Computed values

| crystal | symmetry | system | theory | result | observed |
|---|---|---|---|---|---|
| hafnium monosilicide | Cmmm | - | LDA | ρ 10.31 g/cm3; avg. NN distance r$_{NN}$ 2.697 angstrom; unit cell dimension a 3.815 angstrom; b 4.573 angstrom; lattice parameter c 3.813 angstrom; average nearest-neighbor distance at the 12-coordinate Hf site 2.884 angstrom | HfSi (FeB type, Pnma): density = 10.27 g/cm³ |
| In$_3$SbSe$_3$Te$_3$ | Pm | - | PBE+D3(BJ) | ρ 6.484 g/cm3; avg. NN distance r$_{NN}$ 2.801 angstrom; unit cell dimension a 7.119 angstrom; b 4.143 angstrom; lattice parameter c 9.742 angstrom; β (conventional cell) 104.5 degrees | - |
| rock salt scandium arsenide | - | biaxial ε$_∥$ = -1%, (001) plane | PBE | ρ 4.898 g/cm3; avg. NN distance r$_{NN}$ 2.717 angstrom; shortest As nearest-neighbour distance 2.717 angstrom; longest As–X distance (X = first-shell neighbor) 2.754 angstrom; out-of-plane strain ε$_⊥$ for the (001) orientation 0.344 % | - |
| Sn2HfSiO8 | R3m | - | r2SCAN | ρ 3.103 g/cm3; avg. NN distance r$_{NN}$ 1.785 angstrom; unit cell dimension a 5.930 angstrom; lattice parameter c 30.16 angstrom; average nearest-neighbor distance at the 4-coordinate Hf site 1.906 angstrom | - |
| MoAl$_2$ | Fm-3m | - | PBEsol | ρ 4.550 g/cm3; avg. NN distance r$_{NN}$ 2.609 angstrom; unit cell dimension a 6.026 angstrom; average nearest-neighbor distance at the 8-coordinate Mo site 2.609 angstrom | - |
| AlB$_3$As$_4$ | Imm2 | - | PBE+D3(BJ) | ρ 3.920 g/cm3; avg. NN distance r$_{NN}$ 2.011 angstrom; unit cell dimension a 3.516 angstrom; b 13.82 angstrom; lattice parameter c 6.262 angstrom; mean distance between the As site and its first-shell neighbors 2.013 angstrom | - |
| Li$_6$SbBi | P-6m2 | - | PBE | ρ 3.779 g/cm3; avg. NN distance r$_{NN}$ 2.735 angstrom; unit cell dimension a 4.736 angstrom; lattice parameter c 8.424 angstrom; mean distance between the Li site and its first-shell neighbors 3.001 angstrom | - |
| BaAu$_2$Se$_2$ | I4/mmm | - | PBE | ρ 9.202 g/cm3; avg. NN distance r$_{NN}$ 2.934 angstrom; unit cell dimension a 4.231 angstrom; lattice parameter c 13.89 angstrom; average nearest-neighbor distance at the 4-coordinate Au site 2.818 angstrom | - |
| InB7P8 | P-6m2 | - | PBE+D3(BJ) | ρ 2.732 g/cm3; avg. NN distance r$_{NN}$ 1.900 angstrom; unit cell dimension a 6.678 angstrom; lattice parameter c 6.900 angstrom; average nearest-neighbor distance at the 3-coordinate In site 2.212 angstrom | - |
| Hg2SeTe | R3m | - | PBE | ρ 7.465 g/cm3; avg. NN distance r$_{NN}$ 2.755 angstrom; unit cell dimension a 4.574 angstrom; lattice parameter c 22.39 angstrom; average nearest-neighbor distance at the 4-coordinate Hg site 2.801 angstrom | - |
| CGe$_2$Si$_5$ | R3m | - | PBE | ρ 3.318 g/cm3; avg. NN distance r$_{NN}$ 2.219 angstrom; unit cell dimension a 3.739 angstrom; lattice parameter c 36.93 angstrom; average nearest-neighbor distance at the 4-coordinate C site 2.149 angstrom | - |
| Li$_3$AgAuH$_5$ | Imm2 | - | PBE+D3(BJ) | ρ 5.955 g/cm3; avg. NN distance r$_{NN}$ 1.826 angstrom; unit cell dimension a 3.213 angstrom; b 3.345 angstrom; lattice parameter c 17.16 angstrom; mean distance between the H site and its first-shell neighbors 1.914 angstrom | - |
| ordered Ga$_{0.75}$Al$_{0.25}$N | P-43m | biaxial ε$_∥$ = +2%, (001) plane | PBEsol | ρ 5.355 g/cm3; avg. NN distance r$_{NN}$ 1.926 angstrom; shortest Ga nearest-neighbour distance 1.958 angstrom; longest Ga–X distance (X = first-shell neighbor) 1.959 angstrom; out-of-plane strain ε$_⊥$ for the (001) orientation -2.252 % | - |
| rock-salt ZrN | Fm-3m | - | PBE | ρ 7.209 g/cm3; avg. NN distance r$_{NN}$ 2.297 angstrom; unit cell dimension a 4.594 angstrom; average nearest-neighbor distance at the 6-coordinate Zr site 2.297 angstrom | density = 7.32 g/cm³ (cubic, 293 K), a = 4.575 Å |
| GaAl2Br9 | P-3m1 | - | PBE | ρ 3.463 g/cm3; avg. NN distance r$_{NN}$ 2.540 angstrom; unit cell dimension a 7.249 angstrom; lattice parameter c 8.879 angstrom; average nearest-neighbor distance at the 2-coordinate Br site 2.563 angstrom | - |
| Al$_4$NP$_3$ | R3m | - | PBE | ρ 2.456 g/cm3; avg. NN distance r$_{NN}$ 2.201 angstrom; unit cell dimension a 3.709 angstrom; lattice parameter c 36.58 angstrom; mean distance between the Al site and its first-shell neighbors 2.270 angstrom | - |